Compound & Space group & System & Theory & Remark & Result & measured \\
\hline
Ru7Co & Im-3m & - & DFT-PBEsol & doubtful & lattice constant a 5.977 Å; density 11.92 g/cm³; mean distance to the nearest neighbour 2.588 Å & - \\
TiMo3S8 & P-6m2 & -2% biaxial strain in the (0001) plane & PBE+D3(BJ) & - & volume 16.9 Å³ per atom & - \\
Nb4CN3 & Pm & -1.5% biaxial strain in the (100) plane, other dimensions held & DFT-PBE & - & mean distance to the nearest neighbour 2.039 Å; shortest distance from C to its first shell of neighbours 2.160 Å; longest distance from C to its first shell of neighbours 2.512 Å & - \\
monoclinic HfSn2GeO8 & Pm & - & DFT-PBEsol & - & mean distance from the Sn site to its 5 nearest neighbours 2.042 Å & - \\
orthorhombic nickel monosilicide & Pnma & +4.5% shear strain between [010] and [100] & AM05 & - & density of states within about 0.2 eV of the Fermi level 0.258 states/eV per atom; energy relative to the unstrained cell 10.74 meV/atom; shear stress 6.519 GPa & - \\
MgZn2O3 & P3m1 & at 4 GPa & rigid-ion Morse (force field) & - & volume 11.5 Å³ per atom & - \\
cubic Cs2TlBiBr6 & Fm-3m & - & DFT-PBE & - & volume 44.2 Å³ per atom & - \\
tetragonal manganese(IV) oxide & I4/m & spins alternating (001) planes & DFT-r2SCAN & - & net magnetic moment 0.00 μB per atom & - \\
monoclinic MgZnBi4O12 & Pm & - & DFT-PBEsol & - & shortest distance from Bi to its first shell of neighbours 2.076 Å; longest distance from Bi to its first shell of neighbours 2.175 Å & - \\
triclinic In2Al2SbPAs2 & P1 & P1 order with 67% unlike pairs & DFT-PBE & - & hole mass (harmonic mean over directions) 0.406 m_e; energy relative to the Pm order -1.799 meV/atom & - \\
orthorhombic Ag11CuSn4 & Pmm2 & - & DFT (LDA) & doubtful: the k-mesh, or the interpolation on it, may be too coarse & density of states within about 0.4 eV of the Fermi level 0.252 states/eV per atom & - \\
trigonal V2STe2 & P3m1 & - & DFT-r2SCAN & doubtful: it includes the strain energy of another functional's geometry & formation energy -0.60 eV per atom & - \\
rhombohedral IrCo3Si4 & R3 & -3% biaxial strain in the (0001) plane, other dimensions held & GFN1-xTB (tight binding) & - & lowest optical phonon at the zone centre (negative if imaginary) 144.9 cm⁻¹ & - \\
Ba2LaNbO6 & C2/m & +1.5% biaxial strain in the (010) plane & AM05 & doubtful & hole mass (harmonic mean over directions) 2.291 m_e & - \\
fluorite-type plumbous fluoride & - & - & DFT-r2SCAN & - & volume 17.3 Å³ per atom & volume 17.46 Å³/atom (diffraction) \\
monoclinic RuPtNi6Si8 & Pm & - & MACE-MPA-0 (machine-learned potential) & - & formation energy -0.54 eV per atom & - \\
trigonal CoPdFe & P-3m1 & - & DFT-PBEsol & - & formation energy 0.08 eV per atom & - \\
orthorhombic silver copper selenide & Cmcm & - & PBEsol0 & doubtful & calculated smallest direct gap 1.308 eV & - \\
Nb3CN2 & Pmmn & - & DFT-PBE & - & lattice constant a 3.139 Å; lattice constant b 4.429 Å; lattice constant c 9.472 Å; density 8.040 g/cm³; mean distance to the nearest neighbour 2.197 Å & - \\
rhombohedral Zr5Al2C3 & R-3m & -1.5% biaxial strain in the (0001) plane & DFT-PBEsol & - & volume 15.9 Å³ per atom & - \\
InGaAsBi & R3m & - & DFT (LDA) & - & elastic constant C44 21.23 GPa; Poisson's ratio (Hill average) 0.299; longitudinal speed of sound in a polycrystal 3.557 km/s; transverse speed of sound in a polycrystal 1.903 km/s; elastic Debye temperature 205.0 K & - \\
Janus PtSSe & P3m1 & +1.6% biaxial strain in the (0001) plane & PBE+D3(BJ) & - & lattice constant a 3.736 Å; lattice constant c 4.600 Å; density 9.140 g/cm³; mean distance to the nearest neighbour 2.465 Å; shortest distance from Pt to its first shell of neighbours 2.443 Å; longest distance from Pt to its first shell of neighbours 2.507 Å & - \\
trigonal Co2Ni2CuPd & P3m1 & +2% uniaxial strain along [0001], other dimensions held & MACE-MPA-0 (machine-learned potential) & - & energy relative to the unstrained cell 4.754 meV/atom; uniaxial stress, positive in tension 6.152 GPa & - \\
TiSeTe & - & sheet & DFT-PBEsol & - & mean in-plane Young's modulus of the sheet 20.18 N/m & - \\